Simulation summary

formula, space group, case, functional, remark, result, measured
HfTi2CrC2N2, Cm, "Cm ordering, 29% unlike pairs", DFT (r2SCAN), -, net spin moment 0.30 μ_B/atom, -
Cr3Si-type PtMo3, -, -1% biaxial strain parallel to (001), DFT (r2SCAN), -, volume per atom 15.3 A^3/atom, unstrained PtMo3 (Pm-3n): volume = 15.50 Å³/atom (diffraction)
Rh2Eu, Fd-3m, -1.2% biaxial strain parallel to (001), WC, -, average DOS within approximately ±0.2 eV of the Fermi level 2.560 states/eV per atom; DOS spin polarization near E_F 76.26 %; maximum spin magnetic moment on a single atom 6.549 μB, -
Ag3AsO3, R3c, +1.5% biaxial strain parallel to (0001), DFT (LDA), -, volume per atom 13.5 A^3/atom, -
AlCoNbLi, F-43m, -1.6% uniaxial deformation along [110], DFT (PBEsol), -, volume per atom 12.8 A^3/atom, -
PbSnGe2, Pmn2_1, -, DFT (PBEsol), -, volume per atom 29.8 A^3/atom, -
InAl5N6, P3m1, -3% biaxial strain in the (0001) plane, DFT (r2SCAN), doubtful, E_strained − E_unstrained 29.35 meV/atom, -
Cu3Te2, Cmcm, -, PET-OMat-S (machine-learned potential), without LO-TO splitting, highest-frequency Γ mode without LO–TO splitting 167 cm^-1, -
Pb2CdBeAs4, I-4, -, DFT (PBEsol), -, average DOS within approximately ±0.2 eV of the Fermi level 0.090 states/eV per atom, -
Re2WS4Se2, P-6m2, -, mBEEF, doubtful: it includes the strain energy of another functional's geometry, formation energy per atom -0.25 eV/atom, -
PbAg2GeO4, P-6m2, constrained to the Ag2PbSnO4 lattice, DFT (PBEsol), -, computed bandgap energy 0.17 eV, -
cubic strontium titanate, -, +4.5% shear deformation between [001] and [110], OFR2, -, directionally averaged hole effective mass (harmonic mean) 1.164 m₀; optical transition energy (median) 5.633 eV; E_strained − E_unstrained 8.745 meV/atom; shear component of the stress tensor 5.253 GPa, -